Simulation summary

Within r²SCAN, NpRh2Ge2 [I4/mmm, #139] is found to have a near-Fermi-level density of states (DOS, window half-width ≈ 0.2 eV) of 0.501 states/eV per atom, a near-EF spin polarization of 17.88 % and a maximum spin magnetic moment on a single atom of 3.958 μ_B. Sr6AgPt [P-3, #147] was studied in PET-OMat-S (machine-learned potential), where its K0 equals 17 GPa. Within DD-r²SCANH, Ge3Si3N8 [R3, #146] (biaxial ε∥ = -1.5%, (0001) plane) is found to have a calculated direct band gap of 5.548 eV. Within GGA-PBEsol, Ga2AlB2As5 [R3m, #160] (R3m chemical order, 10% hetero-pairs) is found to have an E_rel (reference: R3m ordering, 40% unlike pairs) of 1.305 meV/atom. Hg3HfSe2Br6 [P2_1/c, #14] was studied in HSE, where its calculated bandgap equals 3.1 eV. Within rVV10, C2H6Zn [P2_1/c, #14] (at 1 GPa) (remark: doubtful) is found to have a hole eff. mass (directional harmonic avg.) of 2.178 m_0. Within PBE0@PBE, SnGe4Te5 [Cm, #8] (-1% axial strain in the [100] direction) (remark: doubtful) is found to have a calculated direct band gap of 0.913 eV. In2PSb [P-4m2, #115] (at 4.5 GPa) was studied in GGA-PBEsol, where its cell volume per atom equals 22 A^3/atom. CTe2 [Pa-3] was studied in HSE, where its calculated direct band gap equals 1.894 eV and its hole eff. mass (directional harmonic avg.) equals 0.651 m_0. Within WC, Ti2Co3NiSi4 [C222] is found to have a near-Fermi-level density of states (DOS, window half-width ≈ 0.2 eV) of 0.661 states/eV per atom. α-RuI3 [R-3, #148] was studied in MACE-MPA-0 (machine-learned potential) (remark: doubtful: it includes the strain energy of another functional's geometry), where its ΔEf equals -0.3 eV/atom. When RuI3 (phase not stated) is measured, the formation enthalpy is -65.7 kJ/mol (298 K). Within GFN1-xTB (tight binding), MoPt3S8 [C2/m] is found to have a near-Fermi-level density of states (DOS, window half-width ≈ 0.4 eV) of 0.325 states/eV per atom. Within r²SCAN, Nb5Ir [Cmmm, #65] is found to have a d_max from Nb to its first coordination shell of 2.846 Å. CaMn2P2 [I4/mmm, #139] (biaxial ε∥ = +0.5%, (001) plane) was studied in TM, where its near-Fermi-level density of states (DOS, window half-width ≈ 0.2 eV) equals 0.646 states/eV per atom, its near-EF spin polarization equals -47.35 % and its maximum spin magnetic moment on a single atom equals 1.227 μ_B. Experiment gives unstrained CaMn2P2 (P-3m1) an ordered moment of 4.2 μB (single crystal, for Mn, 6 K, single-crystal neutron diffraction). Within PET-MAD-S 1.6+D3(BJ) (machine-learned potential), Na2MgGeS4 [I-42m, #121] is found to have a Hill-averaged shear modulus GH of 17.00 GPa, an aggregate Young's modulus Y (VRH) of 44.19 GPa, an elastic constant C11 of 55.20 GPa, an elastic constant C12 of 26.06 GPa, an elastic constant C13 of 15.02 GPa and an elastic constant C33 of 119.9 GPa. Within GGA-PBEsol, NpS2 [P4/nmm, #129] is found to have a magnetic moment per atom of 1.2 μB/atom.